{"formula": "Au4Sn2BiSb", "sg": "I-4m2", "xc": "PBEsol", "electronic density of states near the Fermi level (within about 0.2 eV) [states/eV per atom]": 0.409}
{"formula": "Fe2B", "sg": "I4/mcm", "xc": "PBEsol", "electronic density of states near the Fermi level (within about 0.2 eV) [states/eV per atom]": 0.836, "spin polarisation near the Fermi level [%]": -11.33, "highest spin moment of any atom [μ_B]": 1.683, "magnetocrystalline anisotropy energy (MAE, easy axis positive) [meV atom⁻¹]": 0.040, "uniaxial magnetocrystalline anisotropy constant K_u (positive for easy axis) [MJ/m³]": 0.749, "atomic orbital magnetic moment (most magnetic element) [μ_B]": 0.038, "observed": "ordered moment = 1.9 μB (tetragonal CuAl2-type, for Fe), magnetic anisotropy constant = -0.43 MJ/m³ (tetragonal, 293 K)"}
{"formula": "ZnTe", "sg": "P63/mmc", "xc": "rSCAN", "electronic density of states near the Fermi level (within about 0.2 eV) [states/eV per atom]": 0.269, "average v_F [10⁵ m/s]": 4.954}
{"formula": "nickeline (NiAs)", "sg": "P63/mmc", "case": "ε_biax = +0.75% in the (0001) plane", "xc": "LDA", "electronic density of states near the Fermi level (within about 0.2 eV) [states/eV per atom]": 0.576, "average v_F [10⁵ m/s]": 5.386, "strain energy E_s [meV atom⁻¹]": 1.118, "⟨σ_∥⟩ (tension positive) [GPa]": 1.868}